Calculations on LuRu3B2 (space group P6/mmm) with PBEsol yield a mass per unit volume of 10.93 g/cm3, a decomposition energy (negative if stable) of 40 meV atom⁻¹ and a total DOS at the Fermi energy of 0.57 per eV per atom. Calculations on the (001) surface plane of Y3Au4Al7 (space group No. 12) with r²SCAN yield a vacuum work function of 4.13 eV. Calculations on Gd2ZrO5 (space group No. 63) with an estimate of Ce³⁺'s light (PBEsol ΔSCF and a learned potential's force constants) yield an estimated Stokes shift of the Ce³⁺ emission of 0.16 eV and an estimated FWHM of each of the two Ce³⁺ emission bands at 300 K of 176 meV. Calculations on Sc4Pt2GeAs (space group No. 6) with r²SCAN yield a shear modulus of 52 GPa and a Young's modulus E of 135 GPa. Calculations on Ir2In3 (space group No. 164) with r²SCAN yield a magnetic moment of 0.00 μB per atom. With r²SCAN, we obtain for the (10-14) surface of Tb2SeS (space group R-3m) a ΔE_ads of undissociated NH3 at the r²SCAN level of -0.90 eV. With r2SCAN+rVV10, we obtain for a neutral Bi monovacancy (V_{Bi}) in BiScTe3 (space group No. 160) a vacancy-induced change in total magnetic moment of 0.00 Bohr magnetons. Calculations on Zn2P2S6 (zinc phosphorus trisulfide) (space group No. 148) with G0W0@r2SCAN (with r2SCAN's spin-orbit coupling added) yield a calculated minimum direct band gap (G0W0+SOC) of 3.93 eV and a calculated difference between the direct and fundamental band gaps (G0W0+SOC) of 0.39 eV. Calculations on Y3BiO7 (space group No. 63) with r2SCAN (on a learned potential's structures, which DFT didn't relax again where its forces were small, with any size correction from that potential's own relaxations) yield a migration energy Em of Cu_i along the easiest route of 1.293 eV. Calculations on the (110) surface plane of ZnBeO2 (space group No. 122) with the study of adsorption in HSE06 (starting from r2SCAN's structures) yield an energy of hydrogen adsorption with the Heyd–Scuseria–Ernzerhof (HSE06) functional of 0.82 eV. Calculations on Sc5VRu6 (space group Cmmm) with r²SCAN yield a V/N of 15.7 Å³ per atom. Calculations on the (114) surface plane of Rh2ZrGa (space group No. 139) with r²SCAN yield a surface energy of 2.01 J/m^2.